We ran hybrid DFT (HSE06) on manganese(II) metasilicate clinopyroxene and found that its spin moment of manganese is 4.24 μB.

When La5Si3 (I4/mcm) is calculated with vdW-DF2, the spin moment of lanthanum is 0.00 μB.

We ran CAM-B3LYP on alpha-iron tetraphosphide (on the r2SCAN structure) and found that its computed minimum direct energy gap is 4.85 eV. As measured, it has a band gap of 0.32 eV (monoclinic, 300 K, thermal gap, twice the resistivity activation energy, resistivity vs temperature).

We ran hybrid DFT (HSE06) on 3C-gallium(III) phosphide (on the r2SCAN structure) and found that its computed electronic band gap is 2.26 eV. As measured, GaP (F-43m) has a band gap of 2.3 eV (zinc-blende, indirect).

When TaYbBa2O6 (Fm-3m) is calculated with BLYP, the spin moment of ytterbium is 0.84 μB.

We ran revTPSS on Th3Si2 (P4/mbm) and found that its formation energy from the elements is -0.75 eV atom⁻¹. Experimentally, Th3Si2 (P4/mbm) has a formation enthalpy of -279.6 kJ/mol (298 K).

We ran PET-OMATPES (a learned potential that was trained on r2SCAN), at its own relaxed structure and not DFT's on Na2Te (disodium telluride) (Fm-3m) and found that its mean atomic volume is 32.0 A^3/atom. As measured, it has a volume of 32.60 Å³/atom (diffraction).

When LiBaF3 (Pm-3m) is calculated with PBE+D3, the formation energy from the elements is -3.58 eV atom⁻¹.

We ran DFT (PBEsol) on orthorhombic antimony(III) selenide (remark: of the electrons alone, at long wavelengths) and found that its refractive index n is 4.63 and its linear birefringence is 1.19. Experimentally, it has a refractive index of 5.132 (at 633 nm, crystalline state, ellipsometry).

We ran OFR2 on rock-salt AgF (Fm-3m) and found that its Γ-point TO mode frequency is 193 cm^-1. In the lab, AgF (Fm-3m) shows a zone-centre TO phonon of 176 cm⁻¹ (low temperature).

When Ni3S2 (R32) is calculated with BLYP, the magnetic moment per atom is 0.00 μB per atom.

We ran r2SCAN+D3 on rock-salt cerium monosulfide and found that its compression modulus is 77 GPa. Measurements on it find a bulk modulus of 82 GPa (static compression).

When cubic perovskite barium iridium trioxide is calculated with RPBE, the unit-cell parameter a is 4.096 Å. Experimentally, it has a = 4.101 Å (diffraction).

We ran PBE+D3 on LiCuVO4 (lithium copper vanadate) (Imma) and found that its high-frequency dielectric constant ε∞ is 7.01.

We ran optB88-vdW on AgAlTe2 (silver aluminium telluride) (I-42d) and found that its formation energy from the elements is -0.36 eV atom⁻¹.

We ran DFT (PBE) on Mn3B4 (Immm) and found that its formation energy from the elements is -0.40 eV atom⁻¹. Experiment gives it a formation enthalpy of -236.4 kJ/mol (orthorhombic, 298 K).

We ran DFT (PBEsol) on B1 chromium mononitride and found that its spin moment of chromium is 1.88 μB. Experimentally, CrN (Fm-3m) has an ordered moment of 2.4 μB (for Cr, in the orthorhombic phase below the Néel point, by neutron diffraction).

We ran DFT (r2SCAN) on antiferroelectric orthorhombic lead hafnium oxide and found that its cohesive energy (Ec) is 6.30 eV atom⁻¹.

When B20 manganese silicide (P213) is calculated with hybrid DFT (HSE06), the mean atomic volume is 13.3 A^3/atom. In the lab, it shows a volume of 11.82 Å³/atom (diffraction).

We ran DFT (r2SCAN) on rock-salt uranium mononitride (remark: in its own antiferromagnetic order) and found that its magnetic moment per atom is 0.00 μB per atom.

We ran DFT (PBE) on V2GeC (P63/mmc) and found that its polycrystalline shear modulus G is 103 GPa, its polycrystalline elastic modulus E is 259 GPa, its orientation-averaged Poisson's ratio is 0.263, its C11 is 295 GPa, its C12 is 119 GPa and its C13 is 132 GPa.

When FeTe2O5Br (P21/c) is calculated with BLYP (remark: it relaxed far from the starting structure), the formation energy from the elements is -0.97 eV atom⁻¹.

When tetragonal Pb2CsBr5 is calculated with HSE06+D3, the unit-cell parameter a is 8.381 Å and the c is 14.850 Å. When Pb2CsBr5 (I4/mcm) is measured, a = 8.476, c = 15.197 Å (powder XRD).

We ran PBEsol-1/2 on galena (lead sulphide) (Fm-3m) (on the r2SCAN+rVV10 structure) and found that its computed minimum direct energy gap is 1.80 eV. Measurements on it find a smallest direct gap of 0.41 eV (rocksalt, 300 K).